Calculated properties

tetragonal Sn₂ZnSr₂OS₆ (P4̄2₁m) / PBE+D3 / energy of formation -1.27 eV/atom
orthorhombic RbYTe₂O₆ (Pnma) / GGA-PBE / energy of formation -1.87 eV/atom
holmium orthoferrite (FeHoO₃) / PBE0 / energy of formation -2.80 eV/atom; vs expt.: formation enthalpy = -1389 kJ/mol (compiled experimental thermochemistry)
rock-salt CaTe (Fm-3m) / r2SCAN+D4 / energy of formation -1.94 eV/atom; vs expt.: formation enthalpy = -263.6 kJ/mol (B1, 298.15 K)
bismuthinite (Bi₂S₃) (Pnma) / r2SCAN-L / energy of formation -0.46 eV/atom; vs expt.: formation enthalpy = -143.1 kJ/mol (bismuthinite)
rhombohedral B₆P (R3̄m) / PBE0 / energy of formation -0.33 eV/atom; vs expt.: formation enthalpy = -129.7 kJ/mol (298 K, from white phosphorus; uncertainty up to 25 kcal/mol; assumed Debye temperature used, vapour equilibrium)
Fe2P-type Pt2Ge (P-62m) / HSE06+D3 / energy of formation -0.56 eV/atom
PbTaSe2 (P-6m2) / LDA / energy of formation -0.70 eV/atom
orthorhombic Pb₄V₂O₂₁Se₆ (Fdd2) / r2SCAN+rVV10 / energy of formation -1.40 eV/atom
rock-salt CaSe (Fm-3m) / rVV10 / energy of formation -2.08 eV/atom; vs expt.: formation enthalpy = -368.4 kJ/mol
C15 Al₂Ce / SCAN / energy of formation -0.51 eV/atom; vs expt.: formation enthalpy = -39 kcal/mol, or -0.564 eV/atom (298 K)
tetragonal Mn2Sb (P4/nmm) / optB86b-vdW / energy of formation 0.05 eV/atom; vs expt.: formation enthalpy = -27.6 kJ/mol (powder, 298 K, high-temperature direct synthesis calorimetry)
monoclinic GaBa₂Se₄ (P2₁/c) / PBE0 / energy of formation -1.65 eV/atom
monoclinic CsSbS₂ (P2₁/c) / r²SCAN / energy of formation -0.88 eV/atom
orthorhombic SnZrS₃ (Pnma) / GGA-PBE / energy of formation -1.13 eV/atom
vacancy-ordered double perovskite SnCs₂Br₆ / optB86b-vdW / energy of formation -1.31 eV/atom
TlAsSe2 (P21/c) / GGA-PBEsol / energy of formation -0.21 eV/atom
C15 Fe₂Lu / GGA-PBEsol / energy of formation -0.16 eV/atom
gamma-Si3N4 (Fd-3m) / revPBE+D3 / energy of formation -1.12 eV/atom; vs expt.: formation enthalpy = -776 kJ/mol (powder, oxide melt drop solution calorimetry)
LiBH4 (Pnma) / vdW-DF-cx / energy of formation -0.32 eV/atom; vs expt.: formation enthalpy = -185 kJ/mol
orthorhombic NbBiO₄ (Pnna) / r2SCAN0 / energy of formation -2.29 eV/atom
monoclinic NbS₂Cl₂ (C2/m) / vdW-DF3-opt2 / energy of formation -1.20 eV/atom
monoclinic SnGa₄S₇ (Pc) / vdW-DF2 / energy of formation -0.70 eV/atom
rock-salt CaO (Fm-3m) / HSEsol / energy of formation -3.10 eV/atom; vs expt.: formation enthalpy = -635.1 kJ/mol (cubic, 298 K)